First-principles data

vdW-DF3-opt1 gives Ag1 Al3 Ti2 in Cmmm a cell volume per atom of 15.9 Å^3/atom.
PET-MAD-S 1.6+D3(BJ) (machine-learned potential) gives K2S2O5 in P21/m (-1.5% biaxial strain in the (001) plane) a cell volume per atom of 16.7 Å^3/atom. In experiments on unstrained K2S2O5 (P21/m), the volume is 17.50 Å³/atom (diffraction).